First-principles data

1. Mo2VSi2 (space group P4/mbm), -1.2% biaxial strain in the (001) plane: TM calculated energy gap 0.00 eV
2. hexagonal MgHCl (space group P63/mmc), +1.5% isotropic strain within the (11-20) plane: DFT (PBEsol) V/N 19.9 Å³/atom
3. tetragonal Ga4C2SSe (space group I-4): PET-OMat-S+D3(BJ) (machine-learned potential) V/N 16.4 Å³/atom
4. tetragonal Fe14MnCo (space group I4/mmm): r2SCAN meta-GGA calculated energy gap 0.00 eV
5. tetragonal Pb3SnTi2O9 (space group P4/mmm), pressurized to 1.5 GPa: r2SCAN meta-GGA V/N 12.6 Å³/atom
6. trigonal Cd5ZnS3Se3 (space group P3m1), (10-10) in-plane biaxial strain of -2.25%, no out-of-plane cell relaxation: TPSS calculated energy gap 0.95 eV
7. Mn5Au7 (space group C2/m): PBEsol+SOC magnetic moment per atom 1.72 μB/atom
8. monoclinic Si4H8N2S2 (space group C2/c), -2% isotropic strain within the (100) plane: DFT-LDA average electron effective mass 1.02 m0
9. C8H4N2 (space group P21/c), at 1.5 GPa: HSE06+D3 lattice parameter a 3.717 Å, cell length b 6.967 Å, length of lattice vector c 11.36 Å, volumetric mass density 1.473 g/cm3, average nearest-neighbor distance 1.146 Å, min. H–1NN distance 1.079 Å; vs lab value: C8H4N2 (P21/c): a = 3.868, b = 7.08, c = 12.127 Å (single crystal, 293 K, single-crystal diffraction, on the paper's own axes)
10. monoclinic hafnium zirconate (space group Pm): QSGW calculated lowest direct bandgap 6.584 eV
11. tetragonal NiPtAl2 (space group P4/mmm), +1.5% [100]/[001] shear strain: DFT-LDA calculated energy gap 0.00 eV
12. rhombohedral RbAuF6 (space group R-3), -0.5% isotropic strain within the (0001) plane: HSE06 hybrid DFT (remark: doubtful: two programs disagree under PBEsol) average nearest-neighbor distance 2.043 Å
13. tetragonal Ru5InAl4 (space group P4/mmm): MACE-MPA-0 (machine-learned potential) (remark: without LO-TO splitting) highest-frequency Γ mode without LO–TO splitting 307 1/cm
14. hexagonal NbAlCo (space group P63/mmc): HSE12 calculated energy gap 0.00 eV
15. tetragonal W2RuNi (space group P4/mmm): HSE03 calculated energy gap 0.00 eV
16. monoclinic CsVSe2 (space group C2/c), magnetic moments reversed on every other (010) plane: HSE06 hybrid DFT magnetic moment per atom 0.00 μB/atom